Simulation summary

CaZr₄N₅ in I4/m, no. 87 | PET-OMat-S (machine-learned potential) | elastic constant C44 125.8 GPa | Poisson's ratio (Hill average) 0.220 | longitudinal speed of sound in a polycrystal 7.925 km/s | transverse speed of sound in a polycrystal 4.747 km/s | elastic Debye temperature 674.6 K
NbSbO₅ in P4/nmm, no. 129 | PET-MAD-S 1.6 (machine-learned potential) | elastic constant C44 42.24 GPa | Poisson's ratio (Hill average) 0.306 | longitudinal speed of sound in a polycrystal 5.706 km/s | transverse speed of sound in a polycrystal 3.018 km/s | elastic Debye temperature 415.2 K
UNiGa in P6̄2m, no. 189 | SevenNet-l3i5 (machine-learned potential) | elastic constant C44 43.55 GPa | Poisson's ratio (Hill average) 0.383 | longitudinal speed of sound in a polycrystal 3.464 km/s | transverse speed of sound in a polycrystal 1.508 km/s | elastic Debye temperature 197.0 K; vs experimental value: Debye temperature = 290 K (single crystal, calorimetric, specific heat)
full-Heusler HfNi2Sn in Fm-3m | N12 | elastic constant C44 76.08 GPa | Poisson's ratio (Hill average) 0.344 | longitudinal speed of sound in a polycrystal 4.587 km/s | transverse speed of sound in a polycrystal 2.238 km/s | elastic Debye temperature 304.5 K; vs experimental value: Debye temperature = 280 K (calorimetric, low-temperature specific heat)